Computed values

crystal, space group, system, method, remark, result, measured
Fe4CoIr7, Cmmm, -, DFT-PBEsol, not the ground state, energy of mixing from Fe5Ir7 and Co5Ir7 in the Cmmm structure -0.119 meV/atom; Poisson's ratio (Hill average) 0.210; longitudinal speed of sound in a polycrystal 5.162 km/s; transverse speed of sound in a polycrystal 3.128 km/s; elastic Debye temperature 441.2 K, -
Y4CoPd, C2/c, -, DFT-r2SCAN, -, shortest distance between two atoms 2.693 Å, -
brownmillerite Ca2Al2O5, -, "Ge-for-Al substitution (4-fold site), site fraction 1/8", GW (G0W0 from r2SCAN), -, calculated gap between filled and empty levels 2.514 eV, -
Sc5As4Se, C2/m, "Sb-for-As substitution (site 2 of 2), site fraction 1/12", DFT-PBEsol, -, substitution energy 1.19 eV, -
Ni2CuSn4, R-3m, "(10-11) surface, 3.6 Å film", DFT-r2SCAN, -, surface energy 0.82 J/m2, -
In3Al2As4Sb, Imm2, "(010) surface, 8.5 Å film", DFT-HSE06, -, calculated band gap 1.27 eV, -
(101)-oriented TaRh surface, P4/mmm, slab thickness = 18.2 Å, DFT-HSE06, -, density of states within about 0.2 eV of the Fermi level 0.593 states/eV per atom, -
(101)-oriented Co2CuAl3 surface, P4/mmm, slab thickness = 13.4 Å, DFT-HSE06, doubtful: it includes the strain energy of another functional's geometry, surface energy 2.46 J/m2, -
W3Mo2S5Se5, Cm, "sheet, 1 layer", r2SCAN+D3(BJ)-ATM, doubtful, electron affinity 3.89 eV, -
(110)-oriented CsKSiH6 surface, F-43m, slab thickness = 11.4 Å, DFT-HSE06, -, ionization energy 4.87 eV, -
(100)-oriented V5Pd surface, C2/m, slab thickness = 13.3 Å, r2SCAN+SOC, doubtful: it includes the strain energy of another functional's geometry, surface energy 3.12 J/m2, -
YFe2O4, C2/m, "neutral vacancy on the O sublattice (next to 1 Fe), 28-atom simulation cell", DFT-HSE06, doubtful: a label or description may not fit the structure that was computed, calculated widest gap near the Fermi level 1.153 eV; calculated gap between filled and empty levels 0.462 eV; net spin moment of the cell 0.000 μB; largest spin moment on one atom 3.974 μB, -
Ca2IrCuN, P4/mmm, "neutral B interstitial, 30-atom cell", DFT (LDA), -, density of states within about 0.4 eV of the Fermi level 0.333 states/eV per atom, -
Sr2Cu3S2O3, Imm2, -, MACE-MPA-0 (machine-learned potential), doubtful: the cell and its end members may not have kept one structure, energy of mixing from Sr2Cu3O5 and Sr2Cu3S5 in the Immm structure 125.0 meV/atom, -
CrOCl, Pmmn, -, r2SCAN+rVV10, -, calculated band gap 1.44 eV, band gap = 2.8 eV (bulk)
LaSAt, R-3m, "neutral vacancy on the At sublattice, 24-atom simulation cell", r2SCAN+D3(BJ), -, mean outward shift of the defect site's first shell of neighbours 0.027 Å; largest shift of a host atom 0.044 Å, -
Pd2AuIn, P4/mmm, "Cd-for-Au substitution, site fraction 1/8", DFT-r2SCAN, -, density of states within about 0.4 eV of the Fermi level 0.228 states/eV per atom, -
Cu2O, Pn-3m, "In substituting for Cu, 1 in 32", AM05, doubtful: it includes the strain energy of another functional's geometry, substitution energy 0.03 eV, -
Pt4GeSi, P4/mmm, "Sn substituting for Ge, 1 in 4", MS0, -, density of states within about 0.4 eV of the Fermi level 0.274 states/eV per atom, -
InGaTe2, P-3m1, "two-dimensional crystal, N = 3 layers", DFT (LDA), doubtful, ionization energy 5.15 eV, -
KP2BiS6, P21, "Br-for-S substitution (site 2 of 6), site fraction 1/24", MS-PBEl, doubtful, calculated widest gap near the Fermi level 1.075 eV, "KP2BiS6 (P21): optical gap = 2.3 eV (give or take 0.1, at room temperature, by diffuse reflectance, on a powder)"
(110)-oriented Sr4Mg3Zn2 surface, C2/m, slab thickness = 12.8 Å, DFT-PBEsol, -, work function 2.64 eV, -
Fe5Co3Pd2, P4/mmm, -, DFT-PBEsol, -, bulk modulus 200 GPa, -
BaSe3, Pc, -, DFT-PBEsol, -, calculated widest gap near the Fermi level 0.604 eV; calculated gap between filled and empty levels 0.604 eV, "BaSe3 (P-421m): band gap = 1.6 eV (powder, optical absorption edge)"